Al$_{3}$AsSb$_{2}$(0 1 0) surface (space group Imm2, No. 44), 12.7 Å slab by PBE+D3(BJ) -> calculated smallest direct gap 1.106 eV
ordered In$_{0.4}$Ga$_{0.6}$As(1 0 0) surface (space group I-4m2, No. 119), 4.1 Å slab by DFT (PBE) -> calculated smallest direct gap 1.346 eV [measured: In0.4Ga0.6As (alloy, F-43m): band gap = 0.9 eV (polycrystal, direct, n-type, extrapolated to 0 K, optical absorption)]
ordered Sn$_{0.25}$Ge$_{0.75}$Se (space group P2$_{1}$/m, No. 11) by HSE06 hybrid DFT -> calculated smallest direct gap 0.987 eV
ordered Sn$_{0.5}$Ge$_{0.5}$Se$_{2}$ (space group P2/m, No. 10), two-dimensional structure, 4 layers thick by r²SCAN+D3(BJ) -> calculated smallest direct gap 0.476 eV
ordered Cd$_{0.6}$Zn$_{0.4}$S(0 1 0) surface (space group Cm, No. 8), 6.0 Å slab by HSEsol -> calculated smallest direct gap 2.881 eV
SnS2 (space group Fd-3m) by revTPSS -> calculated smallest direct gap 1.385 eV [measured: SnS2 (CdI2 type, P-3m1): smallest direct gap = 2.88 eV (single crystal, forbidden direct transitions, optical absorption)]
zinc-blende Si$_{0.5}$Ge$_{0.5}$(1 1 0) surface (space group F-43m, No. 216), 5.9 Å slab, dangling bonds saturated with H by DFT-LDA -> calculated smallest direct gap 1.440 eV
Sr2PdO3 (space group Immm), (001) surface, 12.7 Å film by r2SCAN meta-GGA -> calculated smallest direct gap 0.804 eV
zinc-blende boron phosphide(1 1 0) surface, 11.2 Å slab by HSE06 hybrid DFT -> calculated smallest direct gap 1.962 eV [measured: BP (F-43m): smallest direct gap = 4.25 eV (film, photo- and electroreflectance)]
rhombohedral germanium selenide (space group R3m, No. 160), two-dimensional structure, 2 layers thick by rev-vdW-DF2 -> calculated smallest direct gap 1.427 eV [measured: GeSe (Pnma): smallest direct gap = 1.52 eV (nanostructure, 4 layers, diffuse reflectance)]
PtPdTe$_{4}$(0 0 1) surface (space group P2$_{1}$/c, No. 14), 6.6 Å slab by HSE06 hybrid DFT -> calculated smallest direct gap 0.817 eV
indium(I) iodide (InI) (space group Cmcm, No. 63), two-dimensional structure, 2 layers thick by HSE06@PBE -> calculated smallest direct gap 2.235 eV
GaAlAsSb (space group P3m1), (11-20) surface, 8.4 Å film by HSE06@PBE -> calculated smallest direct gap 2.019 eV
orthorhombic cesium lead bromide(0 1 0) surface, 4.5 Å slab by HSE06 hybrid DFT -> calculated smallest direct gap 4.752 eV
lead bromide (PbBr$_{2}$) (space group P6$_{3}$mc, No. 186) by HSE06@PBE -> calculated smallest direct gap 3.326 eV [measured: PbBr2 (Pnma): band gap = 4.1 eV (8 K, two-photon excitation spectroscopy)]
Ba2S3 (space group I41md), (110) surface, 4.3 Å film by DFT (PBE) -> calculated smallest direct gap 1.833 eV
NaLiAsPN$_{4}$ (space group I-4, No. 82) by HSE06@PBE -> calculated smallest direct gap 5.956 eV
TeSe$_{5}$(1 0 0) surface (space group C2, No. 5), 10.5 Å slab by PBE0@PBE -> calculated smallest direct gap 2.180 eV
ordered Ga$_{0.5}$Al$_{0.5}$As, film with its surfaces parallel to the (11-20) planes, approximately 10 Å thick, {110} in cubic notation by PBEsol+D3 -> calculated smallest direct gap 1.017 eV
ordered Sn$_{0.5}$Ge$_{0.5}$O$_{2}$(0 1 0) surface (space group Cmmm, No. 65), 6.6 Å slab by DFT (PBE) -> calculated smallest direct gap 1.218 eV
ScGaAlN3 (space group P3m1), (11-20) surface, 9.2 Å film by HSEsol -> calculated smallest direct gap 2.102 eV
BiSbI$_{6}$ (space group R3, No. 146) by HSE06@PBE -> calculated smallest direct gap 2.737 eV
hydrophilite (calcium chloride), (0 0 1) slab, 6.2 Å slab by HSE06 hybrid DFT -> calculated smallest direct gap 5.982 eV [measured: bulk CaCl2 (Pnnm): band gap = 10.5 eV (single crystal, XPS and quantum yield)]
ordered W$_{0.5}$Mo$_{0.5}$S$_{2}$ (space group C2/m, No. 12) by vdW-DF-cx -> calculated smallest direct gap 1.558 eV [measured: W0.5Mo0.5S2 (alloy, P63/mmc): smallest direct gap = 1.86 eV (300 K, A exciton transition energy, exciton binding not added)]